Simulation summary

Task: estimate the r²SCAN result for the (0001) hexagonal Au2Ga2Sn surface (P6_3/mmc, #194) (6.4 Å thin film) (remark: doubtful).
Answer: work function φ 4.4 eV

Task: estimate the r²SCAN result for monoclinic IrRuO4 (P2_1/c, #14).
Answer: DOS near E_F (about ±0.4 eV) 0.553 states/eV per atom and energy relative to the composition-weighted average of RuO2 and IrO2 in their Pa-3 forms -10.14 meV per atom

Task: estimate the r2SCAN+rVV10 result for Nb6MoCr (I4/mmm).
Answer: DOS near E_F (about ±0.4 eV) 1.113 states/eV per atom

Task: estimate the r²SCAN result for the (110) surface of BeCdSe2 (I-42d) (4.0 Å film).
Answer: ionization potential (IP) 6.5 eV

Task: estimate the GAM result for the (010) orthorhombic InCu3O2 surface (Cmce, #64) (11.0 Å thin film) (remark: doubtful: it includes the strain energy of another functional's geometry).
Answer: γ_surf 0.1 J/m^2

Q: What does r2SCAN+rVV10 give for substitutional Hg on the Ga site (Hg_Ga) in tetragonal ScAg2GaS4 (I-4, #82) (1 out of 5)?
A: The substitution energy is 2.8 eV.

Q: What does MVS give for CuTaVO6 (P1) (remark: not the ground state)?
A: The maximum spin magnetic moment on a single atom is 0.650 Bohr magnetons.

Q: What does r2SCAN+D3(BJ)-ATM give for the (010) surface of orthorhombic tin(II) oxide (SnO) (P2_12_12_1, #19) (5.4 Å thin film)?
A: The electron affinity is 3.3 eV.
When SnO (P4/nmm) is measured, the electron affinity is 3.8 eV (printed film about 4 nm thick, UPS).

Q: What does SevenNet-l3i5 (machine-learned potential) give for a neutral vacant O site (Vac_O) (next to 2 Ti) in orthorhombic Ba3Ti2SnO9 (Cmm2, #35) (vs. pure elements, 30 atoms/cell)?
A: The energy of formation is 5.4 eV.

Task: estimate the rVV10 result for a neutral W vacancy in LiYbW2O8 (P2/c) (48-atom cell, from the pure elements) (remark: doubtful: it includes the strain energy of another functional's geometry).
Answer: energy of formation 13.1 eV

Q: What does PBEsol give for the (100) surface of MgYAl4 (Immm) (8.9 Å film)?
A: The DOS near E_F (about ±0.2 eV) is 0.500 states/eV per atom.

Task: estimate the PBEsol result for orthorhombic Pt5NiCu6 (Immm, #71).
Answer: bulk elastic modulus 221 GPa

Q: What does r²SCAN give for substitutional Co on the Nb site (Co_Nb) (3-fold site) in hexagonal perovskite Ba5Nb4O15 (1 out of 4)?
A: The M_tot per cell is 4 Bohr magnetons and the maximum spin magnetic moment on a single atom is 2.460 Bohr magnetons.

Q: What does BLYP give for the (001) tetragonal Rh2WO6 surface (P4_2/mnm, #136) (18.0 Å thin film)?
A: The DOS near E_F (about ±0.2 eV) is 0.395 states/eV per atom.

Q: What does N12 give for Ag4Cu3 (R3m)?
A: The DOS near E_F (about ±0.4 eV) is 0.261 states/eV per atom.

Q: What does PBEsol give for BeCd2O3 (Cmc21)?
A: The bulk elastic modulus is 134 GPa.

Task: estimate the r2SCAN+SOC result for a neutral vacant Sn site (Vac_Sn) (site 3 of 6) in monoclinic Sn6Ge3Si (Cm, #8) (30-atom host supercell).
Answer: DOS near E_F (about ±0.4 eV) 0.241 states/eV per atom

Q: What does r²SCAN give for tetragonal Sr3MnFeO7 (I4mm, #107)?
A: The DOS near E_F (about ±0.4 eV) is 0.107 states/eV per atom and the maximum spin magnetic moment on a single atom is 3.081 Bohr magnetons.

Q: What does HSE12s give for trigonal HfTaGaC (P-3m1, #164)?
A: The calculated VBM–CBM gap is 0.0 eV.

Task: estimate the HSEsol result for a 2D sheet of orthorhombic Pd2Se3 (Cmcm, #63) (2-layer-thick film).
Answer: ionization potential (IP) 5.5 eV

Task: estimate the HSEsol result for LiTl2GaF6 (P-3m1).
Answer: m_e* 0.55 mₑ

Q: What does TM give for a slab cut parallel to the (110) plane of Sc4Ru3Si (around 9 Å in thickness, indices relative to the ordered structure's axes)?
A: The DOS near E_F (about ±0.2 eV) is 0.788 states/eV per atom.

Q: What does GAM give for substitutional Se on the N site (Se_N) (site 3 of 5) in triclinic Hf3Nb4C2N5 (P1, #1) (1 out of 10) (remark: doubtful: it includes the strain energy of another functional's geometry)?
A: The substitution energy is 4.1 eV.

Q: What does HSE06 give for the (001) orthorhombic SrHN surface (Cmcm, #63) (8.1 Å thin film)?
A: The γ_surf is 0.3 J/m^2.

Task: estimate the r²SCAN result for a neutral Cu-on-Mg antisite in Mg3Y3AgCuZn (P-6) (27-atom cell, from the pure elements).
Answer: energy of formation 0.5 eV

Q: What does HISS give for the (001) monoclinic TiSnS4 surface (P2_1/c, #14) (6.1 Å thin film) (remark: doubtful: the cells may differ in a second way, such as a distortion that only some of them made, so their differences needn't come from the stated change)?
A: The ionization potential (IP) is 6.2 eV.

Task: estimate the PBEsol result for the (100) tetragonal Ga3NP2 surface (I-4m2, #119) (7.3 Å thin film).
Answer: ionization potential (IP) 5.0 eV

Task: estimate the vdW-DF3-opt1 result for substitutional Zn on the Mo site (Zn_Mo) in rhombohedral MoAl5 (R-3c, #167) (12.5% Zn substitution).
Answer: DOS near E_F (about ±0.4 eV) 0.325 states/eV per atom

Task: estimate the r2SCAN+D3(BJ) result for substitutional I on the Te site (I_Te) (site 2 of 2) in monoclinic Cd5SeTe4 (Cm, #8) (1 out of 12).
Answer: calculated largest spacing between adjacent energy levels near the Fermi level 1.002 eV and calculated E_LUMO − E_HOMO 0.000 eV
Experimentally, undoped Cd5SeTe4 (alloy, F-43m) has a band gap of 1.43 eV (photoluminescence).

Task: estimate the HSE06 result for orthorhombic Ba7SrPb2Te10 (Amm2, #38).
Answer: mean atomic volume 41 Å^3/atom

Task: estimate the SevenNet-0 (machine-learned potential) result for CdSnO3 (R3c).
Answer: mean atomic volume 13 Å^3/atom

Task: estimate the r²SCAN result for the (10-10) surface of BaRh2Zn (R-3m) (7.7 Å film).
Answer: γ_surf 1.3 J/m^2